| Crystal | Space group | Case | Functional | Remark | Result | lab value |
|---|---|---|---|---|---|---|
| CdMg2O3 | No. 156 | - | DFT (PBE) | - | V/N 13.7 Å³ per atom | - |
| SnS2 | - | sheet, +3% biaxial strain in its plane | HSE06@PBE | - | EA 5.08 eV | - |
| B1 neodymium monosulfide | - | +2% biaxial strain in the (001) plane, other dimensions held | DFT (PBEsol) | - | density of states N(E) averaged over approximately EF ± 0.2 eV 7.383 states/eV per atom; mean Fermi speed 0.363 10⁵ m/s; near-EF spin polarization 96.35 %; largest atomic spin magnetic moment 3.466 μB | - |
| In8N7As | R3 | - | PET-OMat-S (machine-learned potential) | without LO-TO splitting | highest phonon wavenumber at q = 0 (without LO–TO splitting) 516 cm^-1 | - |
| V2H (divanadium hydride) | No. 21 | -1.6% biaxial strain in the (100) plane | r2SCAN meta-GGA | - | first-shell V bond distance (max.) 1.760 Å; strain perpendicular to the (100) plane 1.567 % | - |
| Lu3Pt2NiBi3 | No. 44 | - | LAK | - | calculated band gap Eg 0.00 eV | - |
| ordered Mg0.5Cd0.5Ge0.5Si0.5O3 | No. 146 | +3% biaxial strain in the (0001) plane | PET-MAD-S 1.6 (machine-learned potential) | - | E_strained − E_unstrained 25.80 meV atom⁻¹; mean in-plane stress σ∥ (positive = tensile) 13.25 GPa | - |
| Cu2ZnGeSe4 | I-4 | -1.5% biaxial strain in the (001) plane | DFT (PBEsol) | - | unit-cell parameter a 5.488 Å; cell length c 11.28 Å; D_calc 5.678 g cm⁻³; ⟨dNN⟩ 2.384 Å; minimum first-shell distance around Se 2.368 Å; first-shell Se bond distance (max.) 2.430 Å | unstrained Cu2ZnGeSe4 (stannite, I-42m): density 5.549 g/cm³ (300 K, X-ray); unstrained Cu2ZnGeSe4 (I-4): a = 5.61 Å (X-ray diffraction) |